First-principles data

With revPBE, we obtain for LiGaO2 (space group P4/mmm) (remark: doubtful: it includes the strain energy of another functional's geometry) a ΔEf of -1.56 eV atom⁻¹.
Calculations on Cd2Zn3S4Se (space group R3m) (at 1.5 GPa) with DFT-r2SCAN yield a CBM effective mass of 0.17 m_0.
Calculations on YScAlN3 (space group P3m1, trigonal) with PET-OMAD-S (machine-learned potential) yield an average volume per atom of 11.2 Å^3/atom.
Calculations on CrB-type NiB with DFT-PBE yield a N(E) within ~0.2 eV of EF of 0.281 states/eV per atom and a ⟨vF⟩ of 4.834 10⁵ m/s.
With DFT (LDA), we obtain for Cs4Cl3Br (space group Pmmm) a ΔEf of -2.14 eV atom⁻¹.
With DFT (LDA), we obtain for Ba2HfZrO6 (space group P4/mmm, tetragonal) (remark: doubtful) a harmonic average of the effective mass of holes over crystal directions of 1.169 m_0.
With PET-OMat-S (machine-learned potential), we obtain for HfWTi2O8 (space group Pmmm, orthorhombic) (+1.6% biaxial strain in the (001) plane) an average volume per atom of 12.0 Å^3/atom.
Calculations on In2GaAlN4 (space group Cm, monoclinic) (+2.25% uniaxial strain along [100], other dimensions held) with HSE06@PBE yield a theoretical minimum vertical band gap of 1.590 eV.
With DFT-PBE, we obtain for MgO (space group Fm-3m) (at 20 GPa) an average high-frequency dielectric constant of 3.108, a long-wavelength index of refraction (isotropic average) of 1.763 and a linear birefringence (e-ray index minus o-ray index) of 0.000. In experiments on MgO (Fm-3m) at ambient pressure, the electronic permittivity is 3.01 (single crystal, two-oscillator Lorentz fit, IR reflectance dispersion analysis). In experiments on MgO (periclase, Fm-3m) at ambient pressure, the refractive index is 1.74 (visible light).
With DFT-PBE, we obtain for hexagonal WO3 (space group P6/mmm) (+1.5% shear strain between [11-20] and [1-100]) an energy difference ΔE with respect to the unstrained lattice of 1.535 meV/atom and a τ_shear of 2.136 GPa.
With PET-OMAD-S+D3(BJ) (machine-learned potential), we obtain for YSc2N3 (space group P-3m1) a B0 of 198 GPa.
Calculations on In3Ga4P7 (space group R3m, rhombohedral) (-3% biaxial strain in the (0001) plane) with PET-OMat-S (machine-learned potential) yield an energy difference ΔE with respect to the unstrained lattice of 20.22 meV/atom and an average in-plane stress (tensile positive) of -4.841 GPa.
Calculations on Rb2TaNbO6 (space group Pmm2, orthorhombic) (at 20 GPa) with CHGNet 0.3.0 (machine-learned potential) yield an average volume per atom of 12.4 Å^3/atom.
With DFT-PBE, we obtain for CoMn (space group R-3m, rhombohedral) (remark: doubtful) a N(E) within ~0.2 eV of EF of 1.603 states/eV per atom, a spin polarization around the Fermi energy of -5.00 % and a largest local magnetic moment (spin contribution) of 0.299 Bohr magnetons.
Calculations on CdGa2S4 (space group Fd-3m, cubic) (+2.4% uniaxial strain along [001]) with HSE06@PBE yield a theoretical band gap of 2.30 eV. In the lab, unstrained CdGa2S4 (I-4) shows a band gap of 3.44 eV.
With DFT-PBEsol, we obtain for Nb4Co7Ge6 (space group Im-3m, cubic) a crystallographic density Dx of 9.049 g/cm^3, a ⟨dNN⟩ of 2.464 Å, a cell length a of 7.650 Å and an average distance from the Nb site to its 12 nearest neighbors of 2.726 Å.
With DFT-PBE, we obtain for ZnMn2Te4 (space group Fd-3m, cubic) (-1.5% biaxial strain in the (111) plane) a cell length a of 11.42 Å, a crystallographic density Dx of 6.114 g/cm^3, a ⟨dNN⟩ of 2.678 Å, a shortest Zn–neighbor distance in the first coordination shell of 2.645 Å, a maximum first-shell Zn–neighbour separation r_max of 2.655 Å and a (111) out-of-plane strain of 1.184 %. In experiments on unstrained ZnMn2Te4 (spinel, Fd-3m), a = 11 Å (sample contains ZnTe and unknown impurity, X-ray diffraction).
Calculations on LaLuO3 (space group I4/mcm, tetragonal) with PBE0 yield a theoretical band gap of 5.08 eV. Experimentally, LaLuO3 (Pnma) has an optical gap of 5.6 eV (at an unstated temperature, on a single crystal).
With PET-OMat-S (machine-learned potential), we obtain for Pb2ZrTiO6 (space group Amm2, orthorhombic) (+2% uniaxial strain along [010], other dimensions held) an energy difference ΔE with respect to the unstrained lattice of 3.545 meV/atom and a uniaxial stress (tension positive) of 3.841 GPa.
With DFT-r2SCAN, we obtain for In2GaAlO6 (space group Cm, monoclinic) a harmonic average of the effective mass of holes over crystal directions of 2.829 m_0.
Calculations on Sn2SiGe3 (space group P3m1, trigonal) (+1.5% biaxial strain in the (0001) plane) with PET-OMAD-S (machine-learned potential) yield an average volume per atom of 26.6 Å^3/atom.
With PBE0@PBE, we obtain for In2GaAlSb4 (space group P-4m2, tetragonal) a theoretical minimum vertical band gap of 1.423 eV.
With DFT-PBEsol, we obtain for TaWN (space group P3m1, trigonal) (on the lattice of TaWC) a theoretical band gap of 0.00 eV.
Calculations on CrBrCl (space group P4/nmm) with PET-OMat-S (machine-learned potential) yield a ΔEf of -0.54 eV atom⁻¹.